[rVV10] orthorhombic carbon diselenide (CSe2) (Pbcn), at 2 GPa: average volume per atom = 24.7 Å3/atom
[PBEsol] orthorhombic LiInO (Pmmm), at 2.5 GPa: average volume per atom = 12.8 Å3/atom
[r2SCAN+D3(BJ)] C8H2F4O4 (C2/m), at 4.5 GPa: average volume per atom = 9.7 Å3/atom
[r2SCAN+D3(BJ)] hcp argon (P63/mmc): average volume per atom = 37.1 Å3/atom
[r2SCAN] rhombohedral CsIF2 (R-3m): average volume per atom = 32.8 Å3/atom
[PBEsol] rhombohedral Co3FeY2 (R-3m): average volume per atom = 14.8 Å3/atom
[r2SCAN] orthorhombic SnZn2PbS4 (Pmmm): average volume per atom = 21.0 Å3/atom
[MEAM (force field)] MnFeNi2 (Pmmm), +1.5% uniaxial strain along [001] (remark: not the ground state): average volume per atom = 11.7 Å3/atom
[HSE06] Cd2Zn3S2Te3 (R3m), -2% biaxial strain in the (0001) plane: average volume per atom = 26.8 Å3/atom
[r2SCAN] CsTlTcFCl5 (Imm2): average volume per atom = 27.3 Å3/atom
[PBEsol] trigonal Al4Ga2N3As3 (P3m1), uniaxial [1-100] strain of +1.6%: average volume per atom = 16.3 Å3/atom
[CHGNet 0.3.0+D3(BJ) (machine-learned potential)] alpha-V2O5 (Pmmn): average volume per atom = 12.7 Å3/atom [experimental value: volume 12.80 Å³/atom (292 K, diffraction)]
[r2SCAN] monoclinic Ni3Co3FeMn (C2/m) (remark: doubtful): average volume per atom = 11.2 Å3/atom
[HSE12] tetragonal Pd6PTe2 (I4mm): average volume per atom = 18.1 Å3/atom
[PBEsol] trigonal WGaScO6 (P-31c): average volume per atom = 11.1 Å3/atom
[r2SCAN] rhombohedral HgPd4O8 (R-3m): average volume per atom = 14.6 Å3/atom
[r2SCAN] cubic AlCoNbLi (F-43m), uniaxial [110] strain of -1.6%: average volume per atom = 12.8 Å3/atom
[rev-vdW-DF2] rhombohedral ZnCaAsI (R-3m): average volume per atom = 27.4 Å3/atom
[PET-MAD-S 1.6 (machine-learned potential)] monoclinic Al6AsP5 (Cm): average volume per atom = 20.9 Å3/atom
[HSE06] GaBr2I (P63/mmc): average volume per atom = 43.5 Å3/atom
[PBEsol] CoNi2Pd (P4/mmm), -2% biaxial strain in the (001) plane: average volume per atom = 11.3 Å3/atom
[r2SCAN] SrNiBr6 (R-3): average volume per atom = 29.2 Å3/atom
[HSE06] orthorhombic Ru5Nb2Ta2 (Immm): average volume per atom = 15.4 Å3/atom
[r2SCAN] tetragonal MnCd4Se4Te (I-4): average volume per atom = 29.2 Å3/atom
[r2SCAN] hexagonal TaLiTe2 (P63/mmc): average volume per atom = 22.8 Å3/atom
[LDA] monoclinic PS2 (C2/m) (remark: doubtful: it relaxed to a cell whose proportions differ from the given one's by over 8%): average volume per atom = 19.9 Å3/atom
[PBEsol] monoclinic Sn2CdPbTe4 (P2/m): average volume per atom = 30.6 Å3/atom
[r2SCAN] trigonal palladium ditelluride (PdTe2) (P-3m1), ε_biax = -1.5% in the (10-10) plane: average volume per atom = 24.7 Å3/atom [experimental value: unstrained PdTe2 (P-3m1): volume 23.90 Å³/atom (113 K, diffraction)]
[SevenNet-l3i5 (machine-learned potential)] tetragonal CoRuTa2 (P4/mmm): average volume per atom = 15.1 Å3/atom
[r2SCAN+D3(BJ)] AgIn5 (I4/mcm), at 1 GPa: average volume per atom = 23.9 Å3/atom
[BEEF-vdW] cubic NbPbSrNaO6 (F-43m): average volume per atom = 14.2 Å3/atom
[PET-MAD-S 1.6 (machine-learned potential)] rhombohedral Ga4CdSb4Se (R3m): average volume per atom = 28.9 Å3/atom